Simulation summary

formula	symmetry	experiment	theory	remark	energy of formation [eV per atom]
TaTi2C2Si	P3m1	-	LDA	doubtful: it includes the strain energy of another functional's geometry	-0.88
iron platinum (FePt)	Pm-3m	FePt (P4/mmm): formation enthalpy = -45.9 kJ/mol (give or take 0.02)	rev-vdW-DF2	not the ground state	-0.02
Sn2Ge3Te5	C2/m	-	r²SCAN	doubtful: it includes the strain energy of another functional's geometry	-0.09
GeSb2S4	R-3m	-	rVV10	-	-0.12